First-principles data

When Ni3Cd3Te4 (Pm, no. 6) ((010) in-plane biaxial strain of -1.6%) is calculated with DFT-PBEsol, the unit cell dimension a is 6.281 Å, the lattice constant b is 4.046 Å, the unit cell dimension c is 8.591 Å, the density is 7.843 g/cm³, the average nearest-neighbor distance is 2.569 Å and the minimum first-shell distance around Cd is 2.539 Å.
When TiTa2NbC4 (Cm, no. 8) ((010) in-plane biaxial strain of +1.5%) is calculated with DFT-PBEsol, the unit cell dimension a is 10.50 Å, the lattice constant b is 3.095 Å, the unit cell dimension c is 5.482 Å, the density is 10.42 g/cm³, the average nearest-neighbor distance is 2.205 Å and the minimum first-shell distance around Ti is 2.194 Å.
We ran DFT-PBEsol on Pb3ZrTi2O9 (P4/mmm, no. 123) and found that its unit cell dimension a is 4.015 Å, its unit cell dimension c is 11.92 Å, its density is 8.232 g/cm³ and its average nearest-neighbor distance is 2.126 Å.
Measurements on unstrained Hf6CoBi2 (P-62m) find a = 7.778, c = 3.626 Å (polycrystal, powder XRD). We ran DFT-PBE on Hf6CoBi2 (P-62m, no. 189) ((0001) in-plane biaxial strain of +3%) and found that its unit cell dimension a is 8.100 Å, its unit cell dimension c is 3.515 Å, its density is 12.87 g/cm³, its average nearest-neighbor distance is 2.855 Å, its minimum first-shell distance around Hf is 2.588 Å and its lattice strain Δd/d0 of the (0001) planes is -3.170 %.
We ran DFT-PBE on a sheet of platinum(IV) oxide and found that its unit cell dimension a is 3.148 Å, its average nearest-neighbor distance is 2.047 Å and its vertical distance between the top and bottom atoms is 1.885 Å.
Measurements on TiCl2 (P-3m1) at ambient pressure find a = 3.56 Å and a density of 3.13 g/cm³ (298 K). We ran PBE+D3(BJ) on titanium dichloride (P-3m1, no. 164) (at a pressure of 0.5 GPa) and found that its unit cell dimension a is 3.234 Å, its unit cell dimension c is 6.197 Å, its density is 3.514 g/cm³, its average nearest-neighbor distance is 2.458 Å, its minimum first-shell distance around Cl is 2.458 Å and its largest Cl–ligand distance in the first coordination shell is 2.458 Å.
When Nb3AsP2 (Cm, no. 8) ((001) in-plane biaxial strain of +1.5%) is calculated with DFT-PBE, the unit cell dimension a is 12.20 Å, the lattice constant b is 3.450 Å, the unit cell dimension c is 10.01 Å, the density is 6.836 g/cm³, the average nearest-neighbor distance is 2.561 Å and the minimum first-shell distance around P is 2.524 Å.
We ran DFT-r2SCAN on Hf2TiMoC4 (C2/m, no. 12) (uniaxial [010] strain of -0.5%) and found that its unit cell dimension a is 10.53 Å, its lattice constant b is 3.154 Å, its unit cell dimension c is 5.495 Å, its density is 10.14 g/cm³, its average nearest-neighbor distance is 2.217 Å and its minimum first-shell distance around Ti is 2.200 Å.
Experimentally, NbAl3 (DO22, I4/mmm) at ambient pressure has a density of 4.5 g/cm³ (approximate). Experimentally, NbAl3 (I4/mmm) at ambient pressure has a = 3.841, c = 8.641 Å. We ran DFT-PBE on D022 niobium trialuminide (at a pressure of 6 GPa) and found that its unit cell dimension a is 3.799 Å, its unit cell dimension c is 8.502 Å, its density is 4.706 g/cm³, its average nearest-neighbor distance is 2.686 Å, its minimum first-shell distance around Al is 2.686 Å and its largest Al–ligand distance in the first coordination shell is 2.851 Å.
We ran DFT-PBE on ZrVW (Imma, no. 74) and found that its unit cell dimension a is 5.310 Å, its lattice constant b is 5.325 Å, its unit cell dimension c is 7.479 Å, its density is 10.24 g/cm³ and its average nearest-neighbor distance is 2.802 Å.
We ran DFT-r2SCAN on Co3Ni4Cu3 (P3m1, no. 156) and found that its unit cell dimension a is 2.475 Å, its unit cell dimension c is 20.42 Å, its density is 9.230 g/cm³, its average nearest-neighbor distance is 2.456 Å, its minimum first-shell distance around Ni is 2.449 Å and its largest Ni–ligand distance in the first coordination shell is 2.531 Å.
We ran DFT-PBEsol on Ti5NiBSi2 (Amm2) (+2% biaxial strain in the (001) plane) and found that its unit cell dimension a is 3.392 Å, its lattice constant b is 11.49 Å, its unit cell dimension c is 6.372 Å, its density is 4.881 g/cm³, its average nearest-neighbor distance is 2.399 Å and its minimum first-shell distance around B is 2.130 Å.